Simulation summary

Formula  Space group  Method  Atomic volume [Å³/atom]  measured
GaInLi₂  F4̄3m  DFT (r2SCAN)  17.3  -
Zn(NH3)2I2  Fmm2  HSE06+D3  15.4  -
O₂Te  Pnma  DFT (r2SCAN)  14.9  O2Te (P41212): volume = 14.70 Å³/atom (diffraction)
Cd₃Mg₂Sc₂Zn  P4̄m2  DFT (r2SCAN)  20.1  -
Cs3TlF4  Pm-3m  r²SCAN+rVV10  25.0  -
CaF₄Pd  I4/mcm  DFT (r2SCAN)  13.4  -
AgF₄K₃  Pm3̄m  DFT (r2SCAN)  17.6  -
Cs2NaNbS4  I-42m  r²SCAN+rVV10  31.2  -